We ran DFT (LDA) on B1 HfN and found that its DOS within ~0.2 eV of E_F is 0.296 states/eV per atom, its mean magnitude of the group velocity on the Fermi surface is 11.12 10⁵ m/s, its Voigt–Reuss–Hill shear modulus is 181.0 GPa, its VRH-averaged elastic modulus E is 454.4 GPa, its elastic stiffness constant C11 is 694.2 GPa and its elastic stiffness constant C12 is 117.3 GPa. When HfN (Fm-3m) is measured, the shear modulus is 174 GPa (rock salt), the Young's modulus is 420 GPa (ceramic, 298 K, 5% porosity), the C11 is 679 GPa (rock salt) and the C12 is 119 GPa (rock salt).

When SnSi₇ (P4̄3m, cubic) (under biaxial strain of -0.5% in the (001) plane) is calculated with DFT (LDA), the lowest zone-center optical phonon frequency (negative if imaginary) is 89.93 cm^-1.

We ran DFT (r2SCAN) on SnHfSi2O8 (Imm2) (+0.8% biaxial strain in the (001) plane) and found that its longest Hf bond length in the first coordination shell is 2.059 Å and its (001) out-of-plane strain is -0.417 %.

When Si2CSn (Pmm2) is calculated with PET-OMat-S (machine-learned potential) (remark: without LO-TO splitting), the ω_max(Γ) is 718 cm^-1.

We ran PBE+D3(BJ) on LiICl₂ (R3̄m, rhombohedral) and found that its V/N is 31.0 Å3/atom.

We ran DFT (PBE) on Mg₆CdFeO₈ (P4/mmm, tetragonal) (+1% (001) biaxial strain, out-of-plane dimension fixed) and found that its highest spin magnetic moment among all atomic sites is 3.559 μ_B, its energy difference ΔE with respect to the unstrained lattice is 1.456 meV atom⁻¹ and its ⟨σ_∥⟩ (tension positive) is 2.840 GPa.

We ran DFT (PBEsol) on LaLuO3 (P-3m1) and found that its lowest zone-center optical phonon frequency (negative if imaginary) is 65.40 cm^-1, its average electronic part of the relative permittivity is 4.636, its long-wavelength refractive index n_∞ averaged over polarisation directions is 2.153 and its optical anisotropy Δn (n_e − n_o) is -0.005.

We ran DFT (PBEsol) on Pb₂HgS₂Se (P3m1, trigonal) and found that its heat of formation is -0.39 eV per atom.

When NiAs-type MoN (P63/mmc) (+3% uniaxial strain along [11-20]) is calculated with revTPSS, the DOS within ~0.2 eV of E_F is 0.469 states/eV per atom and the mean magnitude of the group velocity on the Fermi surface is 6.857 10⁵ m/s.

When Sr₂TiZrO₆ (P4/mmm, tetragonal) (at the lattice parameters of Ca₂TiZrO₆) is calculated with hybrid DFT (HSE06), the computed minimum direct band gap is 4.082 eV.

We ran DFT (PBEsol) on Ni3CuAl4 (R-3m) (+2% biaxial strain in the (0001) plane) and found that its (0001) out-of-plane strain is -0.872 %.

When InAlPAs (R3m, rhombohedral) (under biaxial strain of -1% in the (0001) plane) is calculated with GLLB-SC, the computed minimum direct band gap is 1.748 eV.

When WZ InP is calculated with PBE0@PBE, the computed minimum direct band gap is 2.018 eV. When InP (P63mc) is measured, the band gap is 1.42 eV (nanostructure, 300 K, photoluminescence).

When SO₃ (R3̄c, rhombohedral) is calculated with PBE0@PBE, the computed minimum direct band gap is 3.774 eV.

When TiZrO4 (P-4m2) (on the lattice of HfZrO4) is calculated with DFT (PBEsol), the computed band gap is 2.04 eV. When unstrained TiZrO4 (alloy, Pbcn) is measured, the band gap is 3.65 eV (diffuse reflectance at room temperature).

We ran rigid-ion Morse (force field) on Mg₂TiO₄ (P3̄m1, trigonal) (at the lattice parameters of Mg₂SiO₄) (remark: without LO-TO splitting) and found that its ω_max(Γ) is 927 cm^-1. In experiments on unstrained Mg2TiO4 (alloy, Fd-3m), the highest zone-centre phonon is 728 cm⁻¹ (Raman spectroscopy).

We ran DFT (PBEsol) on Tl₂Ga₂SeTe₃ (Pma2, orthorhombic) and found that its mass density is 7.354 g/cm3, its mean nearest-neighbor separation is 2.772 Å, its lattice parameter a is 6.663 Å, its length of lattice vector b is 8.286 Å and its c-axis length is 8.260 Å.

When Ti₃Ta₂Pt₄Cu (P4mm, tetragonal) is calculated with MACE-MPA-0 (machine-learned potential), the V/N is 15.6 Å3/atom.

When SiO₂ (C2, monoclinic) (under biaxial strain of -1.5% in the (001) plane) is calculated with DFT (PBE), the lattice parameter a is 7.549 Å, the length of lattice vector b is 11.89 Å, the c-axis length is 4.992 Å, the mass density is 1.936 g/cm3, the mean nearest-neighbor separation is 1.624 Å and the shortest Si–X distance (X in the first shell) is 1.611 Å. Experimentally, unstrained SiO2 (α-tridymite) has a density of 2.26 g/cm³.

When InAs (P4/mmm, tetragonal) (at the lattice parameters of InSb) is calculated with PBEsol+D3(BJ) (remark: doubtful), the mean magnitude of the group velocity on the Fermi surface is 10.98 10⁵ m/s.

We ran WC on Sn₂ZrTiO₆ (P4mm, tetragonal) and found that its hole effective mass (harmonic mean over directions) is 0.449 m0.

We ran hybrid DFT (HSE06) on GeTiO₄ (Cmmm, orthorhombic) and found that its computed band gap is 2.89 eV.

When Al2SbP (P-4m2) (Pm order with 67% unlike pairs) is calculated with MACE-MPA-0 (machine-learned potential), the V/N is 24.7 Å3/atom.

We ran DFT (PBEsol) on β-Si₃N₄ (P6₃/m, hexagonal) (under biaxial strain of -2.25% in the (101̄0) plane) and found that its hole effective mass (harmonic mean over directions) is 1.074 m0, its energy difference ΔE with respect to the unstrained lattice is 16.38 meV atom⁻¹ and its ⟨σ_∥⟩ (tension positive) is -11.24 GPa.

When a two-dimensional (2D) nanosheet of NbOBrI is calculated with PBE0@PBE, the ionization potential is 6.22 eV.

We ran DFT (PBE) on HfZrS₄ (I4̄m2, tetragonal) and found that its Voigt–Reuss–Hill shear modulus is 30.31 GPa, its VRH-averaged elastic modulus E is 76.50 GPa, its elastic stiffness constant C11 is 199.0 GPa, its elastic stiffness constant C12 is 38.32 GPa and its elastic stiffness constant C13 is 23.88 GPa.

When Cu2SnS3 (Cc) (-1.6% biaxial strain in the (100) plane) is calculated with PBE+D3, the V/N is 19.8 Å3/atom. As measured, unstrained Cu2SnS3 (Cc) has a volume of 20.11 Å³/atom (diffraction).

When rutile GeO₂ (P4₂/mnm, tetragonal) (under biaxial strain of +1.5% in the (001) plane) is calculated with GW (G0W0 from PBEsol), the computed band gap is 2.94 eV. Measurements on unstrained GeO2 (rutile, P42/mnm) find a band gap of 4.6 eV.

We ran DFT (PBEsol) on CaBi₃ (Pm3̄m, cubic) and found that its mass density is 9.327 g/cm3, its mean nearest-neighbor separation is 3.476 Å, its lattice parameter a is 4.915 Å and its avg. NN distance at the Ca site (12 neighbors) is 3.476 Å.

We ran DFT (PBEsol) on a two-dimensional (2D) nanosheet of ZrS₂ (uniaxial strain of +4.8% in the sheet plane, transverse to the shortest primitive vector) (remark: without LO-TO splitting) and found that its ω_max(Γ) is 328 cm^-1.

We ran DFT (PBE) on ZrTi₂VSi₄ (Pmmm, orthorhombic) (strained +1.5% in shear between [100] and [010]) and found that its DOS within ~0.2 eV of E_F is 0.563 states/eV per atom.

When Ga₄PSb₂As (Pm, monoclinic) is calculated with PBEsol+D3(BJ), the heat of formation is -0.17 eV per atom.